{"formula": "Nb2ScZn2", "sg": "I4/mmm, tetragonal", "xc": "r2SCAN meta-GGA", "remark": "the magnetic order is undecided", "maximum atomic magnetic moment μ_max [Bohr magnetons]": 0.16, "Js [T]": 0.00, "absolute value of the spin polarization at EF [%]": 0.0, "ferromagnetic stabilization energy relative to the lowest competing magnetic order [meV per magnetic atom]": 0.0}
{"formula": "CaLa3N3O", "sg": "R3m, rhombohedral", "xc": "r²SCAN+rVV10", "volume per atom [Å³/atom]": 17.5}
{"formula": "In3P2SBr", "sg": "Pmn21", "xc": "r²SCAN+rVV10", "electron band mass [mₑ]": 0.18}
{"formula": "LaAs2", "sg": "P1", "experiment": "LaAs2 (Cc): volume 24.90 Å³/atom (295 K, diffraction)", "xc": "r²SCAN+rVV10", "volume per atom [Å³/atom]": 25.2}